DFT results

Formula	Symmetry	Case	Method	Remark	Result	expt.
LaAu	Pnma, #62	-	PBEsol	-	unit-cell parameter a 7.512 Å; b-axis length 4.798 Å; c 5.881 Å	a = 7.605 Å (single crystal, 295 K, single-crystal X-ray diffraction, on the paper's own axes)
AlB2-type ScB2	-	-	BLYP	-	elastic stiffness constant C33 358 GPa; elastic stiffness constant C44 162 GPa; elastic stiffness constant C66 207 GPa	-
rock-salt MnO	Fm-3m, #225	-	HSE06	without LO-TO splitting	highest-frequency Γ mode without LO–TO splitting 247 cm^-1	highest zone-centre phonon = 293.6 cm⁻¹ (rhombohedrally distorted rock salt, type-II antiferromagnetic, single crystal, 4.3 K, inelastic neutron scattering)
CsVO3	Pbcm, #57	geometry: r2SCAN	LC-ωPBE	-	calculated VBM–CBM gap 10.32 eV	optical gap = 3.37 eV (powder, indirect transition, Tauc plot)